Calculated properties

skippenite (Bi2Se2Te), substitutional chlorine impurity at the tellurium site, substituted fraction x = 1/7 / HSE06+D3(BJ) / calculated largest eigenvalue gap in the neighborhood of the Fermi level 1.086 eV / calculated energy gap between occupied and unoccupied states 0.000 eV; vs expt.: undoped Bi2Se2Te (alloy, R-3m): band gap 0.25 eV (ARPES at 10-80 K)
trigonal C2Sn2Ta3Ti(11-20) slab (P3m1, #156), 6.4 Å thick film / r2SCAN meta-GGA / avg. NN distance rNN 2.299 Å / distance between the top and bottom atomic planes of the slab 5.413 Å / min. internuclear distance 2.050 Å
orthorhombic AgScSe2(001) slab (P2_12_12_1, #19), 6.5 Å thick film / vdW-DF-cx / electron affinity χ 4.2 eV
CrAl12, (001) film, about 8 Å thick, with Zn for the outermost Al / r2SCAN meta-GGA / electron work function 4.2 eV
keatite (SiO2) (P43212), neutral O vacancy (site 3 of 3), 36-atom cell / HSE06 hybrid DFT / average outward breathing displacement of the defect's nearest neighbours -0.327 Å / largest displacement of a host atom 0.372 Å
monoclinic Au2CuSn4(110) slab (C2/m, #12), 11.6 Å thick film / GAM / density of states within about 0.2 eV of the Fermi energy 0.424 states/eV per atom
trigonal CGe3Si4 (P3m1, #156) / r2SCAN meta-GGA / density of states within about 0.4 eV of the Fermi energy 0.102 states/eV per atom
HfZrTi3N5 (R3m), C substituting for N (site 3 of 5), 20% C / HSE03 / density of states within about 0.4 eV of the Fermi energy 0.300 states/eV per atom
As2GaIn, (110) thin film, roughly 8 angstroms thick / r2SCAN meta-GGA / ionization energy 5.2 eV
rhombohedral As3GaIn4Sb2(11-20) slab (R3m, #160), 8.7 Å thick film / HSE12+SOC / electron affinity χ 3.7 eV
CuAgZnBr4 (P222) / GFN1-xTB (tight binding) (remark: doubtful: it relaxed to a cell whose proportions differ from the given one's by over 8%) / longitudinal acoustic velocity (polycrystalline average) 2.469 km s⁻¹ / polycrystalline transverse sound velocity 1.167 km s⁻¹ / θD from the mean sound velocity 126.4 K
zeta-Cu10Sn3 (P6_3/m, #176), substitutional germanium impurity at the tin site, substituted fraction x = 1/6 / rev-vdW-DF2 / density of states within about 0.4 eV of the Fermi energy 0.235 states/eV per atom
SbGaSe2Te (Pm), sheet, 1 layer / HSE06+D3 / avg. NN distance rNN 2.607 Å / thickness t measured between outermost atomic centres 7.325 Å / unit cell dimension a 3.914 Å / lattice parameter b 7.006 Å
NbNiSn (F-43m), (110) surface, 8.4 Å film / r2SCAN meta-GGA / γ_surf 1.5 J m-2
hexagonal AsBa3Na3Sb2(10-10) slab (P-62m, #189), 14.4 Å thick film / HSE06 hybrid DFT / electron affinity χ 2.1 eV
tetragonal AlFeLa2O6(100) slab (I4/m, #87), 8.1 Å thick film / r2SCAN+rVV10 (remark: not the ground state) / ionization energy 5.3 eV
gamma-GeMg2O4, substitutional iron impurity at the magnesium site, substituted fraction x = 1/16 / DFT (PBEsol) / net spin magnetization integrated over the cell 4 μ_B / maximum local spin moment 3.438 μ_B
monoclinic BrHK2S(010) slab (P2_1/m, #11), 9.6 Å thick film / HSE06 hybrid DFT / electron affinity χ 1.5 eV
monoclinic CaCuLaTe3 (P2_1/m, #11) / DFT-LDA (remark: doubtful) / hole eff. mass (directional harmonic avg.) 0.551 mₑ
V3Mo2Ru (P4/mmm), (101) surface, 11.4 Å film / r2SCAN+SOC / density of states within about 0.2 eV of the Fermi energy 0.750 states/eV per atom
orthorhombic CGeSiSn (Pmm2, #25) / r2SCAN meta-GGA / density of states within about 0.4 eV of the Fermi energy 0.134 states/eV per atom
tetragonal Ag3Hf2Pd (P4mm, #99), substitutional gold impurity at the palladium site, substituted fraction x = 1/4 / GAM (remark: doubtful: it includes the strain energy of another functional's geometry) / substitutional energy 0.6 eV
Ta2Mn3Ge (R-3m), neutral Ge vacancy, 24-atom cell, from the pure elements / r2SCAN meta-GGA / formation enthalpy 3.7 eV
L21 GdInPd2, substitutional yttrium impurity at the gadolinium site, substituted fraction x = 1/8 / PBEsol+DMFT / largest local d moment surviving at long times in the paramagnet 0.012 μ_B / maximum equal-time d-shell moment 0.733 μ_B
tetragonal ReSTe (I-4m2, #119) / TASK / calculated largest eigenvalue gap in the neighborhood of the Fermi level 0.371 eV / calculated energy gap between occupied and unoccupied states 0.371 eV
hexagonal Ca2GeSiZn2(11-20) slab (P-6m2, #187), 4.2 Å thick film / HSE06 hybrid DFT / calculated lowest direct band-gap energy E_dir 0.407 eV
reidite (ZrSiO4) (I41/a), K substituting for Zr, 1 in 4 / DFT (PBEsol) / substitutional energy 12.6 eV
AgNi2Sn, (100) thin film, film thickness ca. 9 Å, {0001} surface in the underlying hexagonal setting, Ge substitution at the outermost Sn positions / HSE12 / calculated band gap 0.0 eV
tetragonal Cl2ILi2Tl (I-42m, #121) / DFT-LDA / energy of mixing ΔE_mix (reference states: Li2TlI3 and Li2TlCl3, both in space group P-4m2) -0.757 meV/atom
OII-HfO2 / DD-PBE0 / calculated largest eigenvalue gap in the neighborhood of the Fermi level 5.157 eV / calculated energy gap between occupied and unoccupied states 5.157 eV; vs expt.: HfO2 (phase not stated): band gap 5.6 eV (approximate, gate dielectric)
hexagonal HfN8Zr7 (P-6m2, #187) / r2SCAN+SOC / density of states within about 0.4 eV of the Fermi energy 0.258 states/eV per atom
tetragonal Mg5PdRh4 (P4/mmm, #123) / PET-OMAD-S (machine-learned potential) / bulk modulus K 116 GPa